Calculated properties

Compound  Symmetry  System  Functional  Remark  Largest atomic spin magnetic moment [μB]  experiment
CsNiCl3  P63/mmc  -  AM05  -  1.408  ordered moment 0.9 μB (for Ni, neutron diffraction)
Rb2ClI  P4/mmm, no. 123  selenium incorporated on the chlorine sublattice, 1 out of 8  DFT-PBEsol  doubtful  0.312  -
CrSiTe3  R-3, no. 148  -  HSEsol  -  3.423  ordered moment 2.8 μB (rhombohedral van der Waals layered, single crystal, for Cr, 2 K, isothermal magnetization)
SnCr2SiSe6  -  sheet  DFT-PBE  -  2.855  -